Simulation summary

crystal & space group & system & theory & remark & result & experiment \\
\hline
In3Ga4AlN8 & R3m & - & r2SCANh & - & calculated largest spacing between adjacent energy levels near the Fermi level 1.234 eV; calculated energy gap between occupied and unoccupied states 1.234 eV & - \\
strontium calcium oxide (SrCa$_5$O$_6$) & C2/m, monoclinic & Bi on the Ca site (Bi$_\text{Ca}$) (site 1 of 3), site fraction 1/15 & MS1 & - & calculated largest spacing between adjacent energy levels near the Fermi level 2.500 eV; calculated energy gap between occupied and unoccupied states 0.718 eV & - \\
potassium sodium tantalum oxide (KNaTa$_2$O$_6$) & Fm$\bar{3}$m, cubic & Li on the Na site (Li$_\text{Na}$), site fraction 1/4 & TPSSh & - & calculated largest spacing between adjacent energy levels near the Fermi level 3.095 eV; calculated energy gap between occupied and unoccupied states 3.095 eV & - \\
CdZn$_2$SeTe$_2$ & Cm, monoclinic & As on the Te site (As$_\text{Te}$) (next to 2 Cd and 2 Zn), site fraction 1/12 & PBEsol+D3 & - & calculated largest spacing between adjacent energy levels near the Fermi level 0.670 eV; calculated energy gap between occupied and unoccupied states 0.000 eV & - \\
In$_2$GaPAs$_2$ & P1, triclinic & neutral Ga-on-In antisite (Ga$_\text{In}$) (site 2 of 3), 36-atom supercell & DFT-HSE06 & - & calculated largest spacing between adjacent energy levels near the Fermi level 0.875 eV; calculated energy gap between occupied and unoccupied states 0.875 eV & - \\
InFeB$_2$O$_6$ & R$\bar{3}$, rhombohedral & - & DFT-HSE06 & not the ground state & calculated largest spacing between adjacent energy levels near the Fermi level 3.423 eV; calculated energy gap between occupied and unoccupied states 3.423 eV; max. atomic spin moment m$_s$ 4.287 μ_B & - \\
MgZn5S2Se4 & Cm & neutral Mg-on-Zn antisite (site 5 of 5), 24-atom cell & PBE0 & - & calculated largest spacing between adjacent energy levels near the Fermi level 3.430 eV; calculated energy gap between occupied and unoccupied states 3.430 eV & - \\
rubidium gold oxide (Rb$_4$Au$_2$O) & P$\bar{1}$, triclinic & - & DFT-HSE06 & - & calculated largest spacing between adjacent energy levels near the Fermi level 1.519 eV; calculated energy gap between occupied and unoccupied states 1.519 eV & - \\
copper iridium aluminum oxide (Cu$_7$IrAl$_8$O$_{16}$) & P2/m, monoclinic & distant pair & DFT-PBEsol & doubtful: the moment doesn't fit the electron count, so bands are partly filled on this k-mesh & calculated largest spacing between adjacent energy levels near the Fermi level 1.255 eV; calculated energy gap between occupied and unoccupied states 0.000 eV & - \\
HfGeO$_4$ & I4$_1$/a, tetragonal & Pd on the Hf site (Pd$_\text{Hf}$), site fraction 1/8 & GW (G₀W₀@r2SCAN) & doubtful & calculated largest spacing between adjacent energy levels near the Fermi level 2.791 eV & - \\
francium molybdenum silver bromide (Fr$_2$MoAgBr$_6$) & Fm$\bar{3}$m, cubic & Rb on the Fr site (Rb$_\text{Fr}$), site fraction 1/8 & DFT-HSE06 & - & calculated largest spacing between adjacent energy levels near the Fermi level 2.126 eV; calculated energy gap between occupied and unoccupied states 2.126 eV; net spin magnetic moment per cell 12 μ_B; max. atomic spin moment m$_s$ 2.575 μ_B & - \\
TeS & P2$_1$2$_1$2$_1$, orthorhombic & P on the Te site (P$_\text{Te}$) (site 2 of 2), site fraction 1/16 & rev-vdW-DF2 & - & calculated largest spacing between adjacent energy levels near the Fermi level 0.602 eV; calculated energy gap between occupied and unoccupied states 0.000 eV & - \\
barium strontium telluride (BaSrTe$_2$) & R$\bar{3}$m, rhombohedral & neutral Te vacancy (V$_\text{Te}$), 28-atom supercell & r2SCAN+rVV10 & doubtful: the moment doesn't fit the electron count, so bands are partly filled on this k-mesh & calculated largest spacing between adjacent energy levels near the Fermi level 1.260 eV; calculated energy gap between occupied and unoccupied states 0.000 eV & - \\
Hf$_3$Ti$_2$S$_4$Se$_6$ & - & neutral Ti vacancy (V$_\text{Ti}$) (next to 4 S and 2 Se) in a sheet, 30-atom supercell & DFT-r2SCAN & doubtful: the cell, or its vacuum, may be too small for this result & calculated largest spacing between adjacent energy levels near the Fermi level 0.621 eV & - \\
HHgOF & P212121 & - & HSE06+D3(BJ) & - & calculated largest spacing between adjacent energy levels near the Fermi level 2.989 eV; calculated energy gap between occupied and unoccupied states 2.989 eV & - \\
Cs$_2$CoS$_2$F & P$\bar{3}$m1, trigonal & neutral S vacancy (V$_\text{S}$), 24-atom supercell & DD-r2SCANH & doubtful & calculated largest spacing between adjacent energy levels near the Fermi level 0.812 eV; calculated energy gap between occupied and unoccupied states 0.812 eV; net spin magnetic moment per cell 2 μ_B; max. atomic spin moment m$_s$ 0.909 μ_B & - \\
silver bismuth tungsten oxide (AgBiW$_2$O$_8$) & C2/m, monoclinic & neutral O vacancy (V$_\text{O}$) (site 1 of 5), 24-atom supercell & CAM-B3LYP & - & calculated largest spacing between adjacent energy levels near the Fermi level 5.016 eV; calculated energy gap between occupied and unoccupied states 5.016 eV & - \\
kesterite-type CZGeS & - & substitutional In on the Cu site (site 1 of 2), 1 out of 8 & DFT-HSE06 & - & calculated largest spacing between adjacent energy levels near the Fermi level 1.109 eV; calculated energy gap between occupied and unoccupied states 0.000 eV & undoped Cu2ZnGeS4 (I-4): band gap = 2.07 eV (300 K, optical transmission) \\
indium gallium arsenide (In$_2$GaAs$_3$) & P2$_1$, monoclinic & Si on the Ga site (Si$_\text{Ga}$), site fraction 1/4 & DFT-HSE06 & - & calculated largest spacing between adjacent energy levels near the Fermi level 0.432 eV; calculated energy gap between occupied and unoccupied states 0.000 eV & - \\
CaMg5As4 & P-3m1 & Al substituting for Mg (site 1 of 3), 1 in 35 & DFT-HSE06 & - & calculated largest spacing between adjacent energy levels near the Fermi level 0.513 eV; calculated energy gap between occupied and unoccupied states 0.389 eV; net spin magnetic moment per cell 1 μ_B; max. atomic spin moment m$_s$ 0.333 μ_B & - \\
platinum sulfide (PtS) & P4$_2$/m, tetragonal & Ru on the Pt site (Ru$_\text{Pt}$) (site 3 of 3), x_Ru = 6.25% & DFT-r2SCAN & - & calculated largest spacing between adjacent energy levels near the Fermi level 0.300 eV; calculated energy gap between occupied and unoccupied states 0.300 eV & undoped PtS (P42/mmc): band gap = 0.64 eV (thermal gap) \\
wolframite-type ScNbO$_4$ & - & Ta on the Sc site (Ta$_\text{Sc}$), site fraction 1/4 & DFT-PBEsol & - & calculated largest spacing between adjacent energy levels near the Fermi level 3.012 eV; calculated energy gap between occupied and unoccupied states 0.000 eV & ScNbO4 (P2/c): optical gap = 4.8 eV (from a fit with excitons, not a Tauc plot, at room temperature, by diffuse reflectance, on a powder) \\
Sr$_2$CuO$_2$At & R$\bar{3}$m, rhombohedral & - & RS-DDH & - & calculated largest spacing between adjacent energy levels near the Fermi level 3.943 eV; calculated energy gap between occupied and unoccupied states 3.943 eV & - \\
WMo$_3$S$_6$Te$_2$ & Pm, monoclinic & neutral H interstitial defect (H$_\text{i}$), 24-atom supercell & rVV10 & - & calculated largest spacing between adjacent energy levels near the Fermi level 0.478 eV; calculated energy gap between occupied and unoccupied states 0.000 eV & - \\
barium strontium niobium oxide (Ba$_3$SrNb$_2$O$_9$) & P$\bar{3}$m1, trigonal & C on the O site (C$_\text{O}$) (6-fold site), site fraction 1/18 & r2SCAN+D3(BJ) & - & calculated largest spacing between adjacent energy levels near the Fermi level 0.615 eV; calculated energy gap between occupied and unoccupied states 0.615 eV & - \\
yttrium scandium indium nitride (YScInN$_3$) & Imm2, orthorhombic & C on the N site (C$_\text{N}$) (site 2 of 3), site fraction 1/15 & DFT-PBEsol & - & calculated largest spacing between adjacent energy levels near the Fermi level 0.955 eV; calculated energy gap between occupied and unoccupied states 0.000 eV & - \\
tantalum tin oxide (Ta$_2$SnO$_6$) & C2/c, monoclinic & Nb on the Sn site (Nb$_\text{Sn}$), site fraction 1/4 & DFT-HSE06 & - & calculated largest spacing between adjacent energy levels near the Fermi level 1.878 eV; calculated energy gap between occupied and unoccupied states 1.064 eV; net spin magnetic moment per cell 3 μ_B & - \\
KMgSbCl$_6$ & P312, trigonal & Ge on the Sb site (Ge$_\text{Sb}$), x_Ge = 16.7% & DFT-HSE06 & - & calculated largest spacing between adjacent energy levels near the Fermi level 2.317 eV; calculated energy gap between occupied and unoccupied states 1.095 eV; net spin magnetic moment per cell 1 μ_B; max. atomic spin moment m$_s$ 0.295 μ_B & - \\
silver bismuth chromium oxide (AgBiCr$_2$O$_8$) & I$\bar{4}$, tetragonal & Mo on the Cr site (Mo$_\text{Cr}$) (site 1 of 2), site fraction 1/8 & DD-r2SCANH & - & calculated largest spacing between adjacent energy levels near the Fermi level 2.612 eV; calculated energy gap between occupied and unoccupied states 2.612 eV & - \\
barium calcium tantalum oxide (Ba$_3$CaTa$_2$O$_9$) & P$\bar{3}$m1, trigonal & W on the Ta site (W$_\text{Ta}$), site fraction 1/6 & DFT-PBEsol & - & calculated largest spacing between adjacent energy levels near the Fermi level 2.915 eV; calculated energy gap between occupied and unoccupied states 0.000 eV & - \\
Cu2CdSnTe4 & I-42m & - & DFT-HSE06 & doubtful & calculated largest spacing between adjacent energy levels near the Fermi level 0.688 eV & - \\
Ga7AlP8 & R3m & neutral Ga vacancy (site 4 of 7), 48-atom cell & DFT-PBEsol & - & calculated largest spacing between adjacent energy levels near the Fermi level 0.967 eV; calculated energy gap between occupied and unoccupied states 0.000 eV & - \\